Compound  Space group  System  Method  Remark  Result  experiment
SnSbSe2  P21/m, monoclinic  -  TPSS  -  density of states within about 0.2 eV of the Fermi level 0.191 states/eV per atom  -
CuCd2GaS4  Pmn21, orthorhombic  -  HSE06  doubtful  extinction coefficient at 589 nm 0.034  -
Mn4Fe2PbAs  P-4m2  -  PBEsol  doubtful  volume 12.4 Å³/atom  -
vacancy-ordered double perovskite Cs2PtCl6  Fm-3m  +0.8% uniaxial strain along [110]  DSH  -  theoretical band gap 5.13 eV  unstrained Cs2PtCl6 (Fm-3m): optical gap 2.16 eV (powder)
InSc4N5  I4/m, tetragonal  +1.5% biaxial strain parallel to (001), zero out-of-plane strain  PET-OMat-S (machine-learned potential)  -  energy relative to the unstrained cell 6.912 meV/atom; mean in-plane stress, positive in tension 6.014 GPa  -
HfNiGa  P-62m, hexagonal  +1.5% (0001) biaxial strain  PET-OMat-S (machine-learned potential)  -  energy relative to the unstrained cell 2.558 meV/atom; mean in-plane stress, positive in tension 1.841 GPa  -
BaCuPS4  I-4, tetragonal  -  PBEsol+D3(BJ)  -  volume 24.0 Å³/atom  -
MnAg2Sn  Fm-3m, cubic  -  PET-OMat-S (machine-learned potential)  -  elastic constant C11 72.25 GPa; elastic constant C12 88.69 GPa; elastic constant C44 36.05 GPa  -
InGaAlSb3  I4mm, tetragonal  -  r2SCAN-L  -  volume 27.3 Å³/atom  -
A15 Zr3Au  -  -3% (110) biaxial strain  PET-OMat-S (machine-learned potential)  -  energy relative to the unstrained cell 23.74 meV/atom; mean in-plane stress, positive in tension -6.249 GPa  -
MgPb3Sn2S6  P3m1, trigonal  -1% (0001) biaxial strain  r2SCAN  -  energy relative to the unstrained cell 1.480 meV/atom; mean in-plane stress, positive in tension -0.935 GPa  -
ScN  P42/mnm, tetragonal  -  r2SCAN  -  hole mass (harmonic mean over directions) 1.842 m_e  -
Hf2FeSi  Amm2, orthorhombic  -  MACE-MPA-0 (machine-learned potential)  -  elastic Debye temperature 316.0 K  -
Pb3SnHf2O9  P4/mmm, tetragonal  at 1.5 GPa  SCAN  -  theoretical smallest direct gap 2.886 eV  -
NbMoAs4  P2/m, monoclinic  [010], [001] shear strain component = +0.75%  PET-OMat-S (machine-learned potential)  -  energy relative to the unstrained cell 0.347 meV/atom; shear stress 0.808 GPa  -
PtV2SnS8  P2/m, monoclinic  -  rVV10  -  volume 19.9 Å³/atom  -